DFT results

rVV10 gives Bi1 N1 Te2 U2 (space group #115) a calculated band gap E<sub>g</sub> of 0.0 eV. rev-vdW-DF2 gives Hg1 S1 Sn1 (space group #63) (at 1.5 GPa) a DOS within ~0.2 eV of E<sub>F</sub> of 0.119 states/eV per atom. MGGAC gives As3 Cu1 O8 (space group #12) (remark: doubtful: the gap is so narrow that the bands may be crossed or inverted) a calculated band gap E<sub>g</sub> of 0.0 eV. GLLB-SC predicts that thoreaulite (Ta<sub>2</sub>SnO<sub>6</sub>) (-4.5% biaxial strain in the (010) plane, other dimensions held) (remark: doubtful) has an electron band mass of 1.98 m₀. r2SCAN+D3(BJ) gives Hf2 Te6 V1 (space group #12) (remark: doubtful: it includes the strain energy of another functional's geometry) a ΔH<sub>f</sub> of -0.8 eV per atom. MACE-MPA-0 (machine-learned potential) gives CdSrCrSnO6 (space group F-43m) (remark: without LO-TO splitting) a maximum zone-center phonon frequency (no LO-TO splitting) of 743 cm-1. mTASK predicts that Br4 Cd1 Na2 (space group #65) (-2.25% uniaxial strain along [001], other dimensions held) has an absorption edge at α = 10 μm⁻¹ of 5.949 eV, a 589 nm reflectivity of 5.557 %, a 589 nm refractive index of 1.617, an extinction coefficient at 589 nm of 0.000, a 193 nm refractive index of 2.024 and an extinction coefficient at 193 nm of 0.299. r2SCAN predicts that ordered TlCd<sub>0.5</sub>Zn<sub>0.5</sub>F<sub>3</sub> (space group #225) (remark: doubtful) has a hole eff. mass (directional harmonic avg.) of 1.506 m₀. PBEsol predicts that Ag1 Co3 Nb1 Ni1 (space group #160) (at 2 GPa) has a DOS within ~0.2 eV of E<sub>F</sub> of 1.065 states/eV per atom, a spin polarization ratio near the Fermi energy of -43.36 % and a maximum spin magnetic moment on a single atom of 0.847 μ_B. SevenNet-l3i5 (machine-learned potential) predicts that La3 Se7 Ta1 (space group #63) (remark: without LO-TO splitting) has a maximum zone-center phonon frequency (no LO-TO splitting) of 243 cm-1. LAK predicts that Ag2 Hf1 O6 S1 (space group #225) (at 10 GPa) has a mean atomic volume of 10 Å³ per atom. PBEsol predicts that Al1 Hf5 Zn2 (space group #139) has a DOS within ~0.2 eV of E<sub>F</sub> of 0.824 states/eV per atom, a Hill-averaged shear modulus G<sub>H</sub> of 50.40 GPa, a modulus of elasticity (Hill average) of 132.2 GPa, a stiffness matrix element C11 of 172.2 GPa, a stiffness matrix element C12 of 81.08 GPa and a stiffness matrix element C13 of 100.7 GPa. PBEsol predicts that Co1 Cu1 Sn1 Te4 (space group #74) (remark: without LO-TO splitting) has a maximum zone-center phonon frequency (no LO-TO splitting) of 233 cm-1. r2SCAN+SOC gives As1 Cu1 P1 Zr2 (space group #156) (at 2.5 GPa) a DOS within ~0.2 eV of E<sub>F</sub> of 0.462 states/eV per atom. PBEsol predicts that Au4 Mn1 Se4 (space group #121) has a stiffness matrix element C13 of 64.14 GPa, a stiffness matrix element C33 of 105.2 GPa, a stiffness matrix element C44 of 10.54 GPa, a maximum spin magnetic moment on a single atom of 3.907 μ_B, a ν<sub>VRH</sub> of 0.414 and a longitudinal wave velocity of the polycrystalline aggregate of 2.986 km/s. Experimentally, InAs (F-43m) has a volume of 27.79 Å³/atom (diffraction). LDA gives indium(III) arsenide (InAs) (space group #205) a mean atomic volume of 25 Å³ per atom. TPSS predicts that B2 TiRu (space group #221) (-1% uniaxial strain along [111]) has a 589 nm reflectivity of 60.67 %, a 589 nm refractive index of 5.614, an extinction coefficient at 589 nm of 3.654, a 193 nm refractive index of 0.843 and an extinction coefficient at 193 nm of 2.790. Measurements on CuAlS2 (chalcopyrite, I-42d) find a bulk modulus of 99 GPa. SevenNet-0 (machine-learned potential) gives copper aluminum sulfide (CuAlS<sub>2</sub>) (space group #31) a K<sub>0</sub> of 39 GPa. r2SCAN+rVV10 gives Ir1 Ni1 Ru4 (space group #156) a DOS within ~0.2 eV of E<sub>F</sub> of 0.897 states/eV per atom. PBEsol predicts that CdHg2Zn2S5 (space group C2221) has a ΔH<sub>f</sub> of -0.5 eV per atom. DD-PBE0 predicts that Cl6 Cs1 Ge1 Sb1 (space group #149) has a calculated band gap E<sub>g</sub> of 5.0 eV. r2SCAN predicts that Al1 As1 In3 N3 (space group #156) has a density of 6.019 g cm⁻³, a nearest-neighbor distance averaged over all atoms of 2.131 Å, a cell length a of 3.566 Å, a unit-cell edge length c of 12.24 Å and a mean As-site bond distance (CN = 4) of 2.570 Å. rev-vdW-DF2 gives Mo2 Te8 Ti1 V1 (space group #25) a mean atomic volume of 25 Å³ per atom. rev-vdW-DF2 gives krypton (Kr) (space group #225) (at 8 GPa) a mean atomic volume of 28 Å³ per atom.